{"formula": "AlSc4N5", "sg": "R-3m", "case": "+1% biaxial strain parallel to (0001)", "xc": "DFT-r2SCAN", "lattice constant a [Å]": 3.156, "lattice constant c [Å]": 37.99, "density [g/cm³]": 4.207, "mean distance to the nearest neighbour [Å]": 2.210, "shortest distance from Al to its first shell of neighbours [Å]": 2.141, "longest distance from Al to its first shell of neighbours [Å]": 2.141}
{"formula": "Ba2H3NO6", "sg": "P-62m", "xc": "WC", "volume [Å³ per atom]": 12.7, "expt.": "volume 13.09 Å³/atom (150 K, diffraction)"}
{"formula": "GdZrF7", "sg": "P21", "xc": "PBE+U", "largest spin moment on one atom [μB]": 6.830}
{"formula": "VN", "sg": "P63/mmc", "case": "NiAs-type input structure", "xc": "DFT-r2SCAN", "density of states within about 0.2 eV of the Fermi level [states/eV per atom]": 0.479, "mean Fermi velocity [10⁵ m/s]": 2.741}
{"formula": "KRbCo2F6", "sg": "Fm-3m", "xc": "DFT-PBEsol", "volume [Å³ per atom]": 13.3}
{"formula": "CoIrAgCu", "sg": "P3m1", "xc": "DFT-PBE", "formation energy [eV per atom]": 0.18}
{"formula": "zincblende SiGe", "sg": "F-43m", "xc": "DFT (LDA)", "bulk modulus [GPa]": 86}
{"formula": "CuAl", "sg": "Pm-3m", "xc": "PET-OMat-S (machine-learned potential)", "volume [Å³ per atom]": 13.2, "expt.": "CuAl (C2/m): volume 14.03 Å³/atom (diffraction)"}
{"formula": "In3AlAsSb3", "sg": "R3m", "xc": "PBE+D4", "density of states within about 0.2 eV of the Fermi level [states/eV per atom]": 0.488}
{"formula": "Co3Sn2S2", "sg": "R-3m", "case": "-1% biaxial strain parallel to (0001)", "xc": "DFT-PBE", "magnetic moment [μB per atom]": 0.14, "expt.": "unstrained Co3Sn2S2 (R-3m): saturation moment per atom 0.1314 μB (single crystal, magnetisation)"}
{"formula": "NiWNb2Mo4", "sg": "P4/mmm", "case": "+1% biaxial strain parallel to (001)", "xc": "DFT-PBE", "volume [Å³ per atom]": 16.0}
{"formula": "CaB2I8", "sg": "P-3m1", "xc": "PBEsol+D3(BJ)", "hole mass (harmonic mean over directions) [m_e]": 2.596}
{"formula": "Ti3Si5C8", "sg": "P-4", "xc": "DFT (LDA)", "electron effective mass [electron masses]": 0.66}
{"formula": "Pb2SiGe3", "sg": "P3m1", "xc": "optB88-vdW", "density of states within about 0.4 eV of the Fermi level [states/eV per atom]": 0.197}
{"formula": "Y2ScTaO7", "sg": "Cmmm", "xc": "DFT-PBE", "remark": "without LO-TO splitting", "highest zone-center phonon [cm⁻¹]": 783}
{"formula": "ZrSnSSe3", "sg": "P3m1", "xc": "DFT-HSE06", "calculated band gap [eV]": 0.98}